CsSbF4 (Pbam): theory against experiment

### Volume
| source | value | notes |
|---|---|---|
| r²SCAN | 19.96 Å³/atom | calculated |
| lab | 20.03 Å³/atom | diffraction |